{"formula": "Ag2CdSe2", "sg": "P-3m1, trigonal", "xc": "r2SCAN+rVV10", "Young's modulus [GPa]": 45}
{"formula": "Hg2AsCl2", "sg": "C2/m", "xc": "GGA-PBE", "density [g/cm³]": 6.59, "energy above competing phases [meV/atom]": 26, "cohesive energy [eV/atom]": 1.68}
{"formula": "BH10O9P", "sg": "P1, triclinic", "xc": "r2SCAN+rVV10", "energy of formation [eV/atom]": -1.45}
{"formula": "FLi4O4V", "sg": "P21, monoclinic", "xc": "G₀W₀@r2SCAN", "calculated excess of the least direct gap over the band gap by G0W0, before the exciton [eV]": 0.01}
{"formula": "Ba2IrN2Rh", "sg": "P-3m1, trigonal", "xc": "HSE", "calculated least direct gap [eV]": 0.62}
{"formula": "CsP3Zn4", "sg": "P4/mmm, tetragonal", "case": "gap: HSE06, wavelength: 589, thickness: 500", "xc": "r²SCAN", "calculated Kane energy of the transition across the least direct gap [eV]": 0.06}
{"formula": "CrI2", "sg": "I41/amd, tetragonal", "xc": "r2SCAN+rVV10", "energy of formation [eV/atom]": -0.59, "measured": "CrI2 (phase not stated): formation enthalpy -156 kJ/mol, or -0.539 eV/atom (298 K)"}
{"formula": "Cl7CsTi2", "sg": "P2/c, monoclinic", "xc": "r²SCAN", "volume [Å³/atom]": 26.8, "measured": "volume 26.16 Å³/atom (diffraction)"}
{"formula": "MnPRu2", "sg": "Fm-3m, cubic", "xc": "r²SCAN", "shear modulus [GPa]": 84, "Young's modulus [GPa]": 226}
{"formula": "BrCl2V", "sg": "P-1, triclinic", "xc": "r2SCAN+U", "volume [Å³/atom]": 26.2}
{"formula": "CuMoS2", "sg": "Pc, monoclinic", "xc": "r²SCAN", "net moment [μB/atom]": 0.00}
{"formula": "As2InK3", "sg": "Ibam, orthorhombic", "xc": "r²SCAN", "energy of formation [eV/atom]": -0.61}
{"formula": "CaMoO4", "sg": "Cmcm", "xc": "r²SCAN", "energy of formation [eV/atom]": -2.68, "measured": "CaMoO4 (I41/a): formation enthalpy -369.5 kcal/mol (298 K)"}
{"formula": "K2Y4Cu4Se9", "sg": "C2/m", "xc": "r2SCAN+rVV10", "net moment [μB/atom]": 0.00}
{"formula": "Cl3RbSc", "sg": "P63/mmc, hexagonal", "xc": "r²SCAN", "net moment [μB/atom]": 0.04}
{"formula": "O4Tl3V", "sg": "I-42m, tetragonal", "xc": "r²SCAN", "density [g/cm³]": 7.21, "energy above competing phases [meV/atom]": 90, "cohesive energy [eV/atom]": 4.37}
{"formula": "Bi2Br9Li7S2", "sg": "I4/mmm, tetragonal", "xc": "r2SCAN+D4", "net moment [μB/atom]": 0.00}
{"formula": "Ag5Fe3Ga2S10", "sg": "Pm, monoclinic", "xc": "r²SCAN", "largest atomic moment [μB]": 3.44, "magnetisation [T]": 0.00, "lead of parallel spins over the best other order [meV per magnetic atom]": -405}
{"formula": "α-F2Pb", "sg": "Pnma, orthorhombic", "case": "gap: HSE06, wavelength: 589, thickness: 500", "xc": "HSE06 (with PBE's spin-orbit coupling added)", "calculated excess of the least direct gap over the band gap with spin-orbit coupling [eV]": 0.26}
{"formula": "Hg3MoO6", "sg": "P-1, triclinic", "xc": "r2SCAN+rVV10", "volume [Å³/atom]": 14.9}
{"formula": "BrClZr", "sg": "Pnma, orthorhombic", "xc": "r2SCAN+rVV10", "energy of formation [eV/atom]": -1.77}
{"formula": "GaO2Tl", "sg": "R32, rhombohedral", "xc": "HSE", "energy of formation [eV/atom]": -1.43}
{"formula": "In3Ti5Zn", "sg": "P63/mcm, hexagonal", "xc": "GGA-PBE", "largest atomic moment [μB]": 0.40, "magnetisation [T]": 0.00, "size of the spin polarisation at Fermi level [%]": 0.0, "lead of parallel spins over the best other order [meV per magnetic atom]": -4}
{"formula": "KFe2Se2", "sg": "C2/m", "xc": "r²SCAN", "density [g/cm³]": 4.79, "energy above competing phases [meV/atom]": 73, "cohesive energy [eV/atom]": 3.72, "states at Fermi level [per eV per atom]": 0.19}